When VMgLiO4 (Cmcm) is measured, the band gap is 3.43 eV (powder, UV-Vis diffuse reflectance). According to HSE06, VMgLiO4 (Cmcm, no. 63) has a theoretical E_g^dir of 5.21 eV. At the r²SCAN+rVV10 level, yttrium tritelluride (YTe3) (Cmcm, no. 63) shows a barrier height for layer gliding of 4.05 meV Å⁻². At the r2SCAN level, Ir4Fe (I4/m, no. 87) shows an atomic volume of 13.9 Å^3/atom. At the r2SCAN level, Ga3Fe5Ge2 (P4/mmm, no. 123) shows a ρ of 7.83 g/cm^3, a decomposition energy ΔE_d (compound minus competing phases) of 176 meV per atom, a cohesive energy E_c of 3.88 eV atom⁻¹ and a density of states at the Fermi energy of 0.40 per eV per atom. At the r²SCAN+rVV10 level, CoLaSi (P4/nmm, no. 129) shows a ρ of 6.33 g/cm^3, a decomposition energy ΔE_d (compound minus competing phases) of -66 meV per atom, a cohesive energy E_c of 5.32 eV atom⁻¹ and a density of states at the Fermi energy of 0.29 per eV per atom. At the r²SCAN+rVV10 level, Nb2F5 (Im-3m, no. 229) shows an electron effective mass for density of states calculations of 12.79 m0, a hole density-of-states effective mass of 7.45 m0, a minimum CB to CB+1 separation ΔE_min around the CBM of 1.11 eV, an energy of the lowest opposite-spin conduction state above the conduction band minimum of 0.94 eV, an interband spacing to the next-higher band at the electron band edge of 1.32 eV and a minimum energy spacing between the highest and second-highest valence bands near the band edge of 1.07 eV. According to HSE06, Cu2SrS2 (P-3m1, no. 164) has an atomic volume of 18.9 Å^3/atom. According to r2SCAN, Ru8RhAl7O32 (P-1, no. 2) (remark: the magnetic order is undecided) has a highest magnetic moment on any atom of 1.39 μ_B, a saturation magnetization of 0.00 T and an absolute value of the spin polarization at E_F of 0.00 %. According to r2SCAN, Al3Ho (Pm-3m, no. 221) has a heat of formation of -0.45 eV atom⁻¹. According to r2SCAN, NiSi26C27 (F-43m) has a bulk modulus B_0 of 225 GPa. According to r2SCAN, Ga5Nb2 (P4/mbm, no. 127) has an atomic volume of 17.0 Å^3/atom. At the HSE06 with spin-orbit coupling where it matters, at 300 K level, MgGa2SnN4 (I-42m) shows a conduction-band DOS effective mass from HSE06 of 0.19 m0.